DFT results

Q: What does r²SCAN give for tetragonal PbCoCu2O4 (No. 123)?
A: The volume is 13.4 Å³/atom.

Q: What does optB88-vdW give for CaZn2 (Imma)?
A: The density of states within about 0.2 eV of the Fermi level is 0.547 states/eV per atom.

Task: estimate the DD-r2SCANH result for Hf2TeSe4S2 (C2).
Answer: computed smallest direct gap 2.345 eV

Task: estimate the GGA-PBEsol result for Pb2CdSnTe4 (P4mm) (-1.6% biaxial strain in the (110) plane).
Answer: volume 30.4 Å³/atom

Q: What does r2SCAN+SOC give for Ca4TeSI2 (P2/m)?
A: The density of states within about 0.2 eV of the Fermi level is 0.441 states/eV per atom.

Q: What does r²SCAN give for VSi (Pnma) (on the lattice of TiSi)?
A: The computed band gap is 0.00 eV.

Q: What does HISS give for hexagonal Ga2C (No. 194)?
A: The volume is 13.4 Å³/atom.

Q: What does rVV10 give for trigonal HfPt2S3Se3 (No. 156) (remark: without LO-TO splitting)?
A: The highest zone-center phonon frequency is 308 cm-1.

Task: estimate the HSE result for rhombohedral Ba2OsBiO6 (No. 148) (remark: not the ground state).
Answer: computed band gap 2.19 eV

Q: What does DFT-LDA give for tetragonal Pt2CuAl (No. 139)?
A: The formation energy is -0.73 eV/atom.

Task: estimate the r2SCAN+D3(BJ) result for antifluorite dilithium oxide (applied [001]–[110] shear of +4.5%) (remark: without LO-TO splitting).
Answer: highest zone-center phonon frequency 572 cm-1
In the lab, unstrained Li2O (antifluorite, Fm-3m) shows a highest zone-centre phonon of 520 cm⁻¹ (powder, Raman spectroscopy).

Task: estimate the GGA-PBEsol result for cubic ZrAuGa (No. 216) (remark: doubtful).
Answer: static dielectric constant 25.3

Task: estimate the r²SCAN result for monoclinic CdHg3TeSe3 (No. 8).
Answer: lattice constant a 8.872 Å, lattice constant b 8.868 Å, lattice constant c 7.672 Å, density 7.266 g/cm³, mean distance to the nearest neighbour 2.686 Å and β of the conventional cell 125.2 °

Q: What does MEAM (force field) give for Pt2Mo-type VNi2 (+1% strain applied along the [001] axis) (remark: doubtful: it relaxed to a cell whose proportions differ from the given one's by over 8%; without LO-TO splitting)?
A: The highest zone-center phonon frequency is 391 cm-1.

Q: What does PBEsol+SOC give for hexagonal MnAu5 (No. 189) (at 9 GPa)?
A: The density of states within about 0.2 eV of the Fermi level is 0.422 states/eV per atom, the largest spin moment on one atom is 3.910 μB and the largest orbital moment on one atom, in size is 0.067 μB.

Q: What does MACE-MPA-0 (machine-learned potential) give for tetragonal YZnSbO (No. 129)?
A: The formation energy is -1.72 eV/atom.

Q: What does GGA-PBEsol give for monoclinic RbKSe5 (No. 8) (remark: doubtful)?
A: The static dielectric constant is 23.2.

Task: estimate the DFT-LDA result for CsNaCl2 (P4/nmm).
Answer: computed band gap 4.85 eV

Task: estimate the MACE-MPA-0 (machine-learned potential) result for BaNiGe (P4/nmm).
Answer: volume 28.5 Å³/atom
In the lab, BaNiGe (Pnma) shows a volume of 25.03 Å³/atom (293 K, diffraction).

Task: estimate the rVV10 result for orthorhombic PtNO2F6 (No. 65).
Answer: density of states within about 0.2 eV of the Fermi level 0.677 states/eV per atom, spin polarisation near the Fermi level -78.63 % and largest spin moment on one atom 0.406 μB

Task: estimate the SCAN result for hexagonal V2CGa (No. 194).
Answer: density of states within about 0.2 eV of the Fermi level 0.555 states/eV per atom

Q: What does HSE give for tetragonal K3AuI2 (No. 139)?
A: The formation energy is -1.18 eV/atom.

Task: estimate the r2SCAN+D3(BJ) result for monoclinic BiSb3STe5 (No. 6) (+2.4% strain applied along the [001] axis).
Answer: longest distance from Bi to its first shell of neighbours 3.148 Å and mean transverse strain -0.422 %

Q: What does GGA-PBEsol give for hexagonal LuCd2 (No. 191)?
A: The phonon-limited resistivity at 300 K is 16.7 μΩ cm.